Simulation summary

1. trigonal intermetallic NiAgCu2In2 (11-20) surface (#156), 4.4 Å film: PET-OMat-S (machine-learned potential) surface formation energy 0.78 J m-2
2. intermetallic FeCo2Pt, (100) slab, about 7 Å thick, with Mn for the outermost Fe: PBEsol+DMFT largest screened d-shell local moment in the paramagnetic phase 4.009 Bohr magnetons, maximum instantaneous local moment of a d shell 4.094 Bohr magnetons
3. CeRuSn (C2/m): PET-OMat-S (machine-learned potential) E_f -0.63 eV per atom
4. rhombohedral VNa3O3S (#161), chlorine substituting for sulfur (Cl_S), 1 in 4: WC (remark: doubtful: it includes the strain energy of another functional's geometry) energy of substitution 0.28 eV
5. tetragonal intermetallic Sc4AuGa3 (#123), platinum substituting for gold (Pt_Au), 1 in 4: DFT-HSE06 density of states within about 0.4 eV of the Fermi energy 0.417 states/eV per atom
6. Co3Se4 (C2/m): rev-vdW-DF2 (remark: doubtful: it includes the strain energy of another functional's geometry) E_f -0.28 eV per atom; vs measured: Co0.75Se (alloy): formation enthalpy = -54.5 kJ/mol, or -0.323 eV/atom (298.15 K, recalculated from high-temperature measurements)
7. TaFeAs (Pnma), V substituting for Ta, 1 in 8: DFT-PBEsol energy of substitution 0.16 eV
8. NaRaIrH6 (F-43m), neutral Ir-on-Na antisite, 36-atom cell: TASK total spin magnetic moment of the cell 1.997 Bohr magnetons, max. atomic spin moment m_s 1.879 Bohr magnetons
9. orthorhombic Sc5Si2Bi (#69), zinc substituting for silicon (Zn_Si), 1 in 8: DFT-r2SCAN a 10.43 angstrom, lattice parameter b 10.35 angstrom, lattice constant c 12.67 angstrom, average of the 9 shortest interatomic distances from the doping site 2.823 angstrom, ΔV_atom/V_atom 0.297 %
10. triclinic Zn7AlS5Te3 (#1), close pair: PET-OMat-S (machine-learned potential) pair interaction energy (negative = attractive) 0.487 eV
11. Li2O (P42/mnm), (101) surface, 12.4 Å film: DFT-HSE06 computed minimum direct band gap 4.086 eV
12. triclinic In4AsSb3 (#2): DFT (LDA) density of states within about 0.4 eV of the Fermi energy 0.554 states/eV per atom
13. TlNi3O6 (C2/m), (010) surface, 12.7 Å film: DFT-r2SCAN E_vac − E_VBM 5.71 eV
14. rhombohedral Ni2CuGe4 (nickel copper germanide) (#166), (10-11) facet, 9.8 Å film: DFT-r2SCAN mean nearest-neighbour (NN) spacing 2.377 angstrom, slab thickness d between the centres of the outermost atoms 8.357 angstrom, minimum interatomic distance 2.347 angstrom
15. orthorhombic NiO2F (#20), neutral interstitial oxygen (O_i), 32-atom cell: r²SCAN+rVV10 density of states within about 0.4 eV of the Fermi energy 0.169 states/eV per atom, spin polarization near the Fermi level 93.54 %, total spin magnetic moment of the cell 8 Bohr magnetons, max. atomic spin moment m_s 1.345 Bohr magnetons
16. tetragonal ScNbSi (scandium niobium silicide) (#129), (001) facet, 14.6 Å film: DFT-r2SCAN mean nearest-neighbour (NN) spacing 2.757 angstrom, slab thickness d between the centres of the outermost atoms 12.33 angstrom, minimum interatomic distance 2.722 angstrom
17. tetragonal CoBa2Ge2O7 (#113): DFT-r2SCAN max. atomic spin moment m_s 2.550 Bohr magnetons; vs measured: ordered moment = 2.81 μB (for Co, extrapolated to 0 K, by neutron diffraction, on a single crystal)
18. tetragonal BaMnNiP2 (barium manganese nickel phosphide) (#119): SOGGA11 volume per atom 19.0 Å³/atom
19. orthorhombic Ca3CrN3 (calcium chromium nitride) (#63), (001) facet, 10.0 Å film: DFT-PBEsol magnetic moment per atom 0.14 μ_B/atom
20. orthorhombic Zn7S3Se4 (#44): DFT-r2SCAN E_f -0.90 eV per atom
21. tetragonal intermetallic Ir5Pd (#123): DFT-r2SCAN a 2.728 angstrom, lattice constant c 11.61 angstrom, density ρ 20.52 g/cm³, mean nearest-neighbour (NN) spacing 2.699 angstrom, average bond length from Pd to its 12 closest atoms 2.760 angstrom
22. monoclinic TiZrGeSi3 (100) surface (#5), 8.7 Å film: DFT-PBEsol density of states within about 0.2 eV of the Fermi energy 0.492 states/eV per atom
23. monoclinic Ca3Ga4Si2 (calcium gallium silicide) (#12), (001) facet, 16.5 Å film: DFT-r2SCAN mean nearest-neighbour (NN) spacing 2.663 angstrom, slab thickness d between the centres of the outermost atoms 14.67 angstrom, minimum interatomic distance 2.399 angstrom
24. tetragonal intermetallic AgAl3 (110) surface (#129), 8.1 Å film: DFT-PBEsol work function φ 4.50 eV